Simulation summary

crystal & space group & system & theory & remark & result & lab value \\
\hline
Ga2 Nb1 Ti2 & P4/mbm, tetragonal & - & SCAN+rVV10 & doubtful: it includes the strain energy of another functional's geometry & ΔE_f -0.49 eV/atom & - \\
Al3 In1 S1 Te5 & Cm, monoclinic & at 3 GPa & r2SCAN+rVV10 & - & unit-cell parameter a 19.50 Å; unit-cell parameter b 4.055 Å; length of lattice vector c 6.965 Å; density 5.275 g/cm3; nearest-neighbor distance averaged over all atoms 2.534 Å; shortest In–X distance (X in the first shell) 2.768 Å & - \\
La4Pb2O & I4/mmm & -3.6% uniaxial strain along [100] & HSE06 & - & calculated VBM–CBM gap 0.00 eV & - \\
Hf4 Mo1 Nb4 & I4/mmm, tetragonal & on the lattice of Ta4Nb4Mo & MS-B86bl & - & calculated VBM–CBM gap 0.00 eV & - \\
C8H7ClO2Ru & P-1, triclinic & +3% biaxial strain in the (001) plane & HSE06+D3(BJ) & - & calculated VBM–CBM gap 4.00 eV & - \\
Cu1 Ge2 Mn1 Sr1 & C2, monoclinic & - & vdW-DF2 & not the ground state & net spin moment 0.38 μB/atom & - \\
Fr1 Hg1 Li1 Te2 & I-4m2, tetragonal & - & r2SCAN & - & ΔE_f -0.91 eV/atom & - \\
C16H10ZnN4O2 & P-1, triclinic & - & MACE-MPA-0+D3(BJ) (machine-learned potential) & doubtful: it relaxed to a cell whose proportions differ from the given one's by over 8% & mean atomic volume 10.3 A^3/atom & - \\
Sc4IrCoFe2 & R-3m & - & MACE-MPA-0 (machine-learned potential) & without LO-TO splitting & ω_max(Γ) 218 1/cm & - \\
Al2 O7 Si2 & P2_1/c, monoclinic & - & PBEsol & - & Debye temperature from elastic constants 754.9 K & - \\
alpha-Al4SiC4 & - & -3% biaxial strain in the (0001) plane, other dimensions held & r2SCAN-L & - & electron band mass 0.35 m_0 & - \\
Cr1 N1 V1 & P-31m, trigonal & - & optB86b-vdW & - & DOS near E_F (about ±0.4 eV) 0.926 states/eV per atom & - \\
Er1 H1 S1 & P-6m2, hexagonal & - & LDA & - & DOS near E_F (about ±0.2 eV) 3.537 states/eV per atom; average Fermi velocity 0.322 10⁵ m/s; spin polarization P close to the Fermi level -97.14 %; maximum local spin moment 2.769 Bohr magnetons & - \\
C1 N2 Ti1 Zr2 & P3m1, trigonal & +3.6% shear strain between [0001] and [1-100] & MGGAC & - & DOS near E_F (about ±0.2 eV) 0.309 states/eV per atom & - \\
Nb1 Ni1 & Pm-3m, cubic & - & r2SCAN & without LO-TO splitting & ω_max(Γ) 127 1/cm & - \\
antifluorite magnesium germanide & - & +2% uniaxial strain along [001] & SCAN & - & median energy of optical transitions 3.098 eV; elastic strain energy 3.001 meV/atom; uniaxial normal stress (compression negative) 2.272 GPa & - \\
GaSbO4 (gallium antimonate) & C2/m, monoclinic & - & HSE06 & - & calculated lowest direct band-gap energy E_dir 3.337 eV & - \\
Al3 La1 Pd2 Rh1 Y2 & Amm2, orthorhombic & -1.5% uniaxial strain along [001] & PBEsol & - & DOS near E_F (about ±0.2 eV) 0.663 states/eV per atom & - \\
Cu1 Ni5 & P-6m2, hexagonal & -1.5% biaxial strain in the (0001) plane & PBEsol & - & DOS near E_F (about ±0.2 eV) 1.605 states/eV per atom; spin polarization P close to the Fermi level -76.26 %; maximum local spin moment 0.612 Bohr magnetons; MAE (positive for easy axis) -0.055 meV/atom; magnetocrystalline anisotropy constant K (K > 0 for an easy axis) -0.860 MJ/m³; orbital part of the moment on the most strongly magnetic element 0.041 Bohr magnetons & - \\
Zr2FeAu & Pmc21 & - & HSE06 & - & DOS near E_F (about ±0.2 eV) 0.631 states/eV per atom & - \\
cubic barium titanium oxide & Pm-3m, cubic & at 12 GPa & rigid-ion Morse (force field) & - & mean atomic volume 12.0 A^3/atom & BaTiO3 (Pm-3m) at ambient pressure: volume 13.61 Å³/atom (diffraction) \\
TiCoIrPt & P4222 & - & N12 & doubtful: it includes the strain energy of another functional's geometry & ΔE_f -0.32 eV/atom & - \\
Al1 Fe1 Na2 O4 & P2/m, monoclinic & - & PBEsol & - & ΔE_f -2.01 eV/atom & - \\
B11 TiAg & P4/nmm, tetragonal & -1.6% uniaxial strain along [110] & HSE06 & - & calculated VBM–CBM gap 0.00 eV & - \\
Ag1 Al5 Ni2 & Imm2, orthorhombic & - & SevenNet-l3i5 (machine-learned potential) & without LO-TO splitting & ω_max(Γ) 366 1/cm & - \\
Al4 Co1 Ru3 & Cmmm, orthorhombic & - & HSE06 & - & calculated VBM–CBM gap 0.00 eV & - \\
C12H16CdN2O8 & C2/m & at 6 GPa & rVV10 & - & harmonic mean of the directional hole effective masses 2.356 m_0 & - \\
SrHOBr & P63mc & - & PBEsol & - & harmonic mean of the directional hole effective masses 1.244 m_0 & - \\
Bi1 O6 Ti2 Y1 & I4mm, tetragonal & - & PBEsol & - & DOS near E_F (about ±0.2 eV) 0.311 states/eV per atom; spin polarization P close to the Fermi level 59.49 %; maximum local spin moment 0.735 Bohr magnetons & - \\
Ag2O (argentous oxide) & Imma, orthorhombic & - & N12 & - & calculated VBM–CBM gap 0.17 eV & Ag2O (Pn-3m): band gap 1.4 eV (direct, approximate) \\
YAl & Cmcm & - & PBEsol & - & S-wave velocity of the polycrystalline material 3.016 km/s; Debye temperature from elastic constants 346.6 K & - \\
C16H30Si2 & P-1, triclinic & at 1 GPa & TASK & - & harmonic mean of the directional hole effective masses 2.517 m_0 & - \\